Simulation summary

When high-pressure clinoenstatite (magnesium metasilicate) (#15) is calculated with PET-OMat-S (machine-learned potential) (remark: without LO-TO splitting), the highest Γ-point phonon frequency is 1026 1/cm. Measurements on MgSiO3 (R-3) find a highest zone-centre phonon of 802 cm⁻¹ (powder, 293 K, Raman spectroscopy). When monoclinic gallium(III) selenide (+0.8% (001) biaxial strain) is calculated with GGA-PBEsol, the lowest zone-centre optic mode frequency (negative when imaginary) is 50.97 1/cm. When VTe2 (P-6m2) is calculated with rVV10, the largest atomic spin magnetic moment is 1.030 μ_B. When hafnium zirconium ruthenium antimonide (HfZrRu2Sb2) (#115) is calculated with GGA-PBEsol, the cell volume per atom is 20.4 Å³/atom. When zinc nitride (ZnN6) (#5) (-1.6% (001) biaxial strain) is calculated with GGA-PBEsol, the low-frequency dielectric constant is 5.3. When GaBNP (#26) is calculated with MACE-MPA-0 (machine-learned potential), the cell volume per atom is 12.1 Å³/atom. When potassium sodium rubidium selenide (KNaRb2Se2) (#99) is calculated with HSE, the formation energy is -0.99 eV/atom. When RbF2 (I4/mmm) (+1% uniaxial strain along [100]) is calculated with r²SCAN, the c is 7.389 Å, the crystal density is 3.643 g/cc, the mean nearest-neighbour distance is 2.216 Å, the minimum first-shell coordination distance d_min of Rb is 2.711 Å, the maximum distance from Rb to its first-shell neighbors is 2.930 Å and the average Poisson strain is -0.303 %. When the Ti-Ta-Sn compound Ti2TaSn (#123) is calculated with r²SCAN, the unit cell dimension a is 3.421 Å, the c is 6.183 Å, the crystal density is 9.075 g/cc and the mean nearest-neighbour distance is 2.848 Å. When potassium calcium bismuth iodide (KCaBiI6) (#149) (+1.6% (0001) biaxial strain) is calculated with GGA-PBEsol, the calculated smallest direct gap is 2.826 eV. We ran PBEsol0 on indium gallium nitride (In2GaN3) (#164) (uniaxial strain ∥ [0001]: +0.75%) and found that its calculated band gap is 2.07 eV. When CdAlPSe (#160) is calculated with GGA-PBEsol, the zero-frequency electronic refractive index (directional average) is 2.833.